First-principles data

[r2SCAN+U] Co2NaAs3O10 [P-1, no. 2]: separation of the two highest valence bands in the VBM spin channel = 0.05 eV
[DFT-r2SCAN] half-Heusler titanium nickel tin: linear pressure coefficient of E_g = 4.1 meV/GPa, computed change in band gap per unit volumetric strain = -0.56 eV, computed derivative of the smallest direct gap with respect to ln V = -1.88 eV, inverse volume compressibility = 137 GPa [experiment: bulk modulus 124.9 GPa]
[DFT-r2SCAN] barium borate [R-3c, no. 167]: Pugh ratio (K/G) = 2.91, longitudinal sound velocity v_L = 4.26 km s⁻¹, transverse sound velocity = 2.07 km s⁻¹, average sound speed v_avg = 2.33 km s⁻¹, Debye temperature = 286 K, theoretical minimum κ_L = 0.80 W m⁻¹ K⁻¹
[DFT-r2SCAN] PrMg2Cu9 [P63/mmc] (remark: metallic, and in good metals electrons carry most of the heat): Pugh ratio (K/G) = 2.43, longitudinal sound velocity v_L = 4.83 km s⁻¹, transverse sound velocity = 2.49 km s⁻¹, average sound speed v_avg = 2.79 km s⁻¹, Debye temperature = 339 K, theoretical minimum κ_L = 0.91 W m⁻¹ K⁻¹
[DFT-r2SCAN] SnMgLa2N [P4/mmm, no. 123]: bulk modulus B_0 = 75 GPa
[r2SCAN+rVV10] KCsS [Pnma, no. 62]: minimum K–S interatomic distance = 3.15 Å, minimum Cs–S interatomic distance = 3.48 Å
[r2SCAN+rVV10] Sn2MgSrCl8 [P2/m, no. 10]: average volume of strontium atoms by Bader partitioning = 19.1 Å³, average volume of magnesium atoms by Bader partitioning = 5.7 Å³, average volume of tin atoms by Bader partitioning = 22.2 Å³, average volume of chlorine atoms by Bader partitioning = 33.1 Å³
[r2SCAN+U] Fe2V3Sb(PO4)6 [P1]: average Fe Bader charge = 1.57 e, average V Bader charge = 2.08 e, average Sb Bader charge = 3.25 e, average P Bader charge = 3.90 e, average O Bader charge = -1.50 e
[DFT-r2SCAN] Ga9Ir2Ba [P6/mmm, no. 191]: R at λ = 450 nm = 58 %, R at λ = 550 nm = 59 %, R at λ = 633 nm = 61 %, R at λ = 650 nm = 61 %
[DFT-r2SCAN] Ag2Eu3 [P4/mbm, no. 127]: average volume of europium atoms by Bader partitioning = 27.5 Å³, average volume of silver atoms by Bader partitioning = 35.6 Å³
[DFT-r2SCAN] RuSbTe [Pmn21]: ρ × λ (worst axis) = 33.3 ×10⁻¹⁶ Ω m²
[DFT-r2SCAN] Zn4PdIr [C2/m, no. 12]: ρ × λ (worst axis) = 14.2 ×10⁻¹⁶ Ω m²
[DFT-r2SCAN] PdCa2Si2 [P4/mbm, no. 127]: imaginary part of the dielectric constant due to interband transitions at 3 eV = 9.5, imaginary part of the dielectric constant due to interband transitions at 5 eV = 7.7
[DFT-r2SCAN] Sn6V6Tm [P6/mmm, no. 191]: free-carrier plasma frequency = 1.92 eV, r.m.s. Fermi speed = 3.11 ×10⁵ m/s, ρ_0λ product = 44.7 ×10⁻¹⁶ Ω m², ω_p,min = 1.73 eV, Drude plasma energy (maximum over directions) = 2.01 eV, resistivity scaling figure of merit ρλ for the best axis = 42.1 ×10⁻¹⁶ Ω m²
[DFT-r2SCAN] InY2La5 [Fmm2, no. 42]: hyperbolic spectral bandwidth Δ(ħω) = 0.00 eV, mean imaginary dielectric constant ε₂ due to interband transitions at wavelengths of 800 to 2500 nm = 52
[DFT-r2SCAN] Sc3AgAl3Sn2 [P-62m]: free-carrier plasma frequency = 3.41 eV, r.m.s. Fermi speed = 4.49 ×10⁵ m/s, ρ_0λ product = 19.5 ×10⁻¹⁶ Ω m², ω_p,min = 2.74 eV, Drude plasma energy (maximum over directions) = 3.71 eV, resistivity scaling figure of merit ρλ for the best axis = 16.8 ×10⁻¹⁶ Ω m²
[r2SCAN+rVV10] C17H18N2S2 [P-1]: electron m* at 2° relative to the c axis = 1.9 m₀, m_e* at 20° from the (100) plane normal = 12 m₀, electron effective mass at 21° from [110] = 24 m₀
[DFT-r2SCAN] Y2CTe [R3m]: density of states at the Fermi level with spin-orbit coupling = 0.07 per eV per atom
[r2SCAN+rVV10] C16H24N2NiO14S2 [P-1, no. 2]: conduction-band effective mass = 7.60 m₀
[DFT-r2SCAN] In2ZnNi2 [Immm, no. 71]: average Ni Bader charge = -0.49 e, average Zn Bader charge = 0.13 e, average In Bader charge = 0.43 e
[r2SCAN+rVV10] In3LaCl6 [P2_1/c, no. 14]: V/N = 31.4 A^3/atom
[DFT-r2SCAN] Al3FeLa [Pm-3m, no. 221]: total magnetic moment per atom = 0.00 Bohr magnetons per atom
[r2SCAN+U] MnZr4P6O24 [R-3, no. 148]: elastic constant C11 = 194 GPa, elastic constant C12 = 93.2 GPa, elastic constant C13 = 62.6 GPa, elastic constant C33 = 119 GPa, elastic constant C44 = 43.3 GPa, elastic constant C14 = -6.3 GPa
[DFT-r2SCAN] OsSc3C4 [C2/m, no. 12]: elastic constant C11 = 403 GPa, elastic constant C12 = 147 GPa, elastic constant C13 = 89.3 GPa, elastic constant C22 = 442 GPa, elastic constant C23 = 135 GPa, elastic constant C33 = 289 GPa